Simulation summary

| crystal | space group | case | functional | remark | result | lab value |
|---|---|---|---|---|---|---|
| O₉Sr₃Ti₂Zr | P4/mmm, #123 | (110) in-plane biaxial strain of -1% | PBEsol | - | strain energy per atom 3.034 meV per atom; mean in-plane stress (negative in compression) -3.637 GPa | - |
| O₃W | Cmcm, #63 | - | PBE+D3(BJ) | - | atomic volume 16.3 A^3/atom | O3W (P21/c): volume 13.22 Å³/atom (diffraction) |
| AsCrNi | P6̄2m, #189 | - | AM05 | doubtful | electronic DOS in a window of about ±0.2 eV centered on the Fermi energy 0.501 states/eV per atom; spin polarization P close to the Fermi level 47.34 % | - |
| GaInS₂ | P6̄m2, #187 | - | r²SCAN+rVV10 | - | theoretical Eg 1.50 eV | - |
| MgO₄Sn₃ | - | sheet, in-plane εxx = εyy = -0.75% | HSE06 | doubtful | valence band maximum below the vacuum level 5.31 eV | - |
| AgSbSeTe | P3m1 | -1% biaxial strain in the (0001) plane | SCAN | - | theoretical Eg 0.18 eV | - |
| AgBaF3 | Pm-3m | - | PBE | - | volumetric mass density 5.250 g/cm^3; mean nearest-neighbor separation 2.475 Å; unit cell dimension a 4.572 Å; average of the 6 shortest interatomic distances from the Ag site 2.286 Å | - |
| zinc-blende BP | F4̄3m, #216 | (001) in-plane biaxial strain of +2.25% | GFN1-xTB (tight binding) | without LO-TO splitting | highest optical phonon frequency at Γ 759 1/cm | unstrained BP (zinc blende, F-43m): highest zone-centre phonon 794 cm⁻¹ (300 K, Raman scattering) |
| AgAuSn | I4/mmm, #139 | +3% [110] uniaxial strain, lateral dimensions fixed | r2SCAN | - | electronic DOS in a window of about ±0.2 eV centered on the Fermi energy 0.334 states/eV per atom | - |
| Al₃As₃Ga₂P₂ | Cm, #8 | (001)-plane biaxial strain: +3.6%, cell clamped out of plane | PET-OMat-S (machine-learned potential) | - | strain energy per atom 27.25 meV per atom; mean in-plane stress (negative in compression) 5.011 GPa | - |
| Ca2BiTaO6 | P4/mmm | on the lattice of Sr2BiTaO6 | BLYP | - | electronic DOS in a window of about ±0.2 eV centered on the Fermi energy 0.078 states/eV per atom | - |
| FeLa₂MoPb₂ | P4̄m2, #115 | - | SevenNet-0 (machine-learned potential) | - | atomic volume 25.8 A^3/atom | - |
| In₄SSeTe₂ | P3m1, #156 | - | PBE+D3(BJ) | - | enthalpy of formation -0.38 eV per atom | - |
| BaAl2ZrO6 | I-42m | - | PBEsol | - | direction-averaged hole mass mh (harmonic mean) 0.976 m_e | - |
| FeTe₂Zn | P4̄m2, #115 | uniaxial strain ∥ [110]: +3.6% | r²SCAN+rVV10 | - | magnetic moment per atom 0.00 μ_B/atom | - |
| MnFePtNi | P4mm | -2.4% biaxial strain in the (110) plane | revTPSS | - | magnetic moment per atom 1.88 μ_B/atom | - |
| VPtS2Se2 | - | sheet | HSE06 | - | maximum local spin moment 1.653 μ_B | - |
| CaCl₆Pd | R3̄, #148 | - | PBE | without LO-TO splitting | highest optical phonon frequency at Γ 305 1/cm | - |
| Ag₂KPS₄ | I4̄2m, #121 | - | PBE | - | theoretical smallest direct gap 2.035 eV | - |
| Cu₃Li₄NbO₈ | C2/m, #12 | (001) in-plane biaxial strain of +4.5% | MACE-MPA-0 (machine-learned potential) | - | atomic volume 10.7 A^3/atom | - |
| B2 BrK | - | using the TlBr cell parameters | PBEsol | - | theoretical smallest direct gap 4.307 eV | unstrained BrK (Fm-3m): optical gap 6.7 eV (lowest absorption peak) |
| BGaP₂ | P3̄m1, #164 | - | rev-vdW-DF2 | - | electronic DOS in a window of about ±0.2 eV centered on the Fermi energy 0.309 states/eV per atom | - |
| MAX-phase CGaMo₂ | - | uniaxial strain ∥ [11̄00]: -2.4% | r2SCAN | - | electronic DOS in a window of about ±0.2 eV centered on the Fermi energy 0.510 states/eV per atom | - |
| MgIn | P4/mmm | - | PW91 | - | electronic DOS in a window of about ±0.2 eV centered on the Fermi energy 0.415 states/eV per atom; mean carrier speed at the Fermi energy 12.59 10⁵ m/s | - |
| CN₂Ta₃ | Imm2, #44 | (001) in-plane biaxial strain of +2% | MACE-MPA-0 (machine-learned potential) | - | atomic volume 11.8 A^3/atom | - |
| F₆NaNiSn | P321, #150 | - | PBE+U | - | maximum local spin moment 1.820 μ_B | - |
| GeNi₃Si₃Ti | Pm, #6 | - | PBE | - | mean radius of the first coordination shell around the nickel site 2.560 Å | - |
| Hf3Zr3Al6C10 | P-3m1 | -2% uniaxial strain along [0001] | PBEsol | - | atomic volume 11.8 A^3/atom | - |
| Na₂O₄Se | Fddd, #70 | - | HSE06 | - | theoretical Eg 5.27 eV | - |
| GaLiSSe | P3m1, #156 | using the InGaSSe cell parameters | HSE06 | - | theoretical Eg 0.00 eV | - |
| Ag | - | - | PBE+rVV10L | - | elastic stiffness coefficient c44 47.28 GPa; ν (Hill average) 0.362; longitudinal wave velocity of the polycrystalline aggregate 3.723 km/s; polycrystalline transverse sound velocity 1.733 km/s; Debye temperature (elastic) 224.2 K | C44 44 GPa (fcc, single crystal), Poisson's ratio 0.38 (fcc), longitudinal speed of sound 3.6 km/s (approximate), transverse speed of sound 1590 m/s (from measured elastic properties), Debye temperature 220 K (approximate, rounded value) |
| IrNi₃Si₂ | P3̄m1, #164 | using the CoNi₃Si₂ cell parameters | PBE | - | theoretical Eg 0.00 eV | - |